Q: What does PBEsol give for trigonal BeHgMg₂Te₄ (P3m1)?
A: The harmonic mean of the directional hole effective masses is 0.218 mₑ and the median optical excitation energy is 4.376 eV.

Task: estimate the PBE+U result for rhombohedral KNi₆O₈Y (R3̄).
Answer: net spin moment 0.00 μ_B/atom

Q: What does r2SCAN give for monoclinic MoN₁₂WZr₆ (Cm) (uniaxial strain ∥ [010]: +1.5%) (remark: doubtful)?
A: The harmonic mean of the directional hole effective masses is 1.530 mₑ.

Task: estimate the r2SCAN result for hexagonal Co₃Fe (P6₃/mmc).
Answer: near-Fermi-level density of states (DOS, window half-width ≈ 0.2 eV) 1.074 states/eV per atom, spin polarization near the Fermi level -77.05 % and maximum atom-resolved spin moment 2.952 μ_B

Q: What does PET-MAD-S 1.6 (machine-learned potential) give for orthorhombic MgPb₃Se₂Te₂ (Cmm2)?
A: The Voigt–Reuss–Hill shear modulus is 19.30 GPa, the E_Hill is 49.18 GPa, the νH is 0.274, the longitudinal acoustic velocity (polycrystalline average) is 2.995 km s⁻¹, the polycrystalline transverse sound velocity is 1.671 km s⁻¹ and the ΘD (elastic) is 174.8 K.

Q: What does r2SCAN give for rhombohedral Al₄InP₄Sb (R3m) (biaxially strained by +2% in the (0001) plane)?
A: The electron effective mass m* is 0.37 mₑ.

Q: What does PET-OMAD-S (machine-learned potential) give for Mo6SnPb (Pm-3)?
A: The volume is 16.5 Å³/atom.

Task: estimate the PBEsol result for cubic Ni₂S₄Si (Fd3̄m).
Answer: theoretical bandgap 0.00 eV

Task: estimate the SevenNet-0 (machine-learned potential) result for tetragonal BeMnS₂ (I4̄2d).
Answer: Voigt–Reuss–Hill shear modulus 28.21 GPa, E_Hill 75.28 GPa, νH 0.334, longitudinal acoustic velocity (polycrystalline average) 6.135 km s⁻¹, polycrystalline transverse sound velocity 3.060 km s⁻¹ and ΘD (elastic) 392.6 K

Task: estimate the RPA@r2SCAN result for 1T-PdSe₂.
Answer: ΔHf -0.28 eV per atom

Task: estimate the r2SCAN result for tetragonal GeIn₄Sc₅ (P4/mmm) (biaxially strained by -3% in the (110) plane).
Answer: volume 20.8 Å³/atom

In experiments on Ge2In2O7 (C2/m), a = 6.647, b = 8.773, c = 4.918 Å (300 K, X-ray diffraction, on the paper's own axes).
Task: estimate the HSE06 result for thortveitite-type Ge₂In₂O₇ (biaxially strained by -3.6% in the (100) plane).
Answer: a-axis lattice constant 6.873 Å, cell length b 8.528 Å, cell length c 4.772 Å, crystal density 5.890 g/cm³ and strain perpendicular to the (100) plane 3.459 %

Task: estimate the PET-MAD-S 1.6+D3(BJ) (machine-learned potential) result for Hf4SnS3Se7 (P3m1).
Answer: volume 24.4 Å³/atom

Measurements on C18H12N6NiS4 (P-1) at ambient pressure find a volume of 12.44 Å³/atom (100 K, diffraction).
Task: estimate the LDA result for triclinic C₁₈H₁₂N₆NiS₄ (P1̄) (P = 3 GPa).
Answer: volume 10.2 Å³/atom

Task: estimate the BEEF-vdW result for cubic BIr₆Ti₂ (Fm3̄m).
Answer: ΔHf -0.68 eV per atom

Q: What does PBEsol give for SrZrSe3 (Pnma) (-1% uniaxial strain along [001])?
A: The strain energy is 0.531 meV atom⁻¹ and the uniaxial stress σ (positive in tension) is -0.659 GPa.

Task: estimate the PET-MAD-S 1.6 (machine-learned potential) result for monoclinic Cd₅S₄SeTeZn (Pm).
Answer: volume 26.3 Å³/atom

Task: estimate the rMS-RPBEl result for rhombohedral Mn₃NiSi₄ (R3).
Answer: near-Fermi-level density of states (DOS, window half-width ≈ 0.2 eV) 0.475 states/eV per atom, spin polarization near the Fermi level -18.35 % and maximum atom-resolved spin moment 0.496 μ_B

Q: What does CHGNet 0.3.0 (machine-learned potential) give for cubic Co₇Fe (Fm3̄m) (biaxially strained by -1% in the (001) plane)?
A: The strain energy is 0.626 meV atom⁻¹ and the average of the two in-plane principal stresses (tension taken as positive) is -0.864 GPa.

Task: estimate the r2SCAN+rVV10 result for triclinic SSe₂ (P1) (biaxially strained by -2.4% in the (001) plane).
Answer: strain energy 2.842 meV atom⁻¹ and average of the two in-plane principal stresses (tension taken as positive) -0.603 GPa

Task: estimate the PBEsol result for Ir3RuO8 (Immm) (+1% uniaxial strain along [100]).
Answer: theoretical bandgap 0.00 eV

Task: estimate the MGGAC result for hexagonal NiY₈ (P6̄2m).
Answer: near-Fermi-level density of states (DOS, window half-width ≈ 0.2 eV) 1.233 states/eV per atom

Task: estimate the PET-OMat-S (machine-learned potential) result for rhombohedral FeO₆Sc₂V (R3) (biaxially strained by -0.8% in the (0001) plane).
Answer: volume 11.2 Å³/atom

In experiments on unstrained SZn (phase not stated), the hole mass is 0.58 m_e.
Q: What does PBEsol give for 15R-SZn (R3m) (biaxially strained by +4.5% in the (0001) plane)?
A: The harmonic mean of the directional hole effective masses is 0.391 mₑ, the strain energy is 34.69 meV atom⁻¹ and the average of the two in-plane principal stresses (tension taken as positive) is 6.203 GPa.

Q: What does PBEsol give for FeCuSb2O6 (R3) (remark: doubtful: the cells may be in different spin or electronic states, so their differences needn't come from the stated change)?
A: The 589 nm reflectivity is 23.24 %, the index of refraction n for 589 nm light is 2.704, the extinction coefficient κ (λ = 589 nm) is 0.609, the index of refraction n for 193 nm light is 1.756 and the extinction coefficient κ (λ = 193 nm) is 1.157.

Task: estimate the optB86b-vdW result for tetragonal PuSe₂ (P4/nmm) (biaxially strained by +1.5% in the (001) plane).
Answer: near-Fermi-level density of states (DOS, window half-width ≈ 0.2 eV) 1.967 states/eV per atom, spin polarization near the Fermi level 91.86 % and maximum atom-resolved spin moment 5.009 μ_B

Q: What does MN12-SX give for orthorhombic CsGaTe₂ (Ama2) (under +1.5% shear between [100] and [001])?
A: The theoretical bandgap is 1.96 eV.

Q: What does HSE06 give for rock-salt NpP?
A: The net spin moment is 1.85 μ_B/atom.

Q: What does r2SCAN+SOC give for monoclinic AsBe₂P₃Sn₂ (C2)?
A: The harmonic mean of the directional hole effective masses is 0.221 mₑ.

Task: estimate the HSE06@PBE result for a 2D slab of BiBrO (using the BiOCl cell parameters).
Answer: E_vac − E_CBM 4.39 eV

Experimentally, CV (Fm-3m) has a Poisson's ratio of 0.22 (298 K).
Q: What does PBEsol give for hexagonal CV (P6̄m2)?
A: The stiffness matrix element C12 is 174.4 GPa, the stiffness matrix element C13 is 158.1 GPa, the stiffness matrix element C33 is 706.1 GPa, the stiffness matrix element C44 is 119.2 GPa, the maximum atom-resolved spin moment is 0.420 μ_B and the νH is 0.278.

Q: What does PBEsol give for ZrNbVN3 (Imm2) (-1.6% biaxial strain in the (001) plane)?
A: The volume is 10.2 Å³/atom.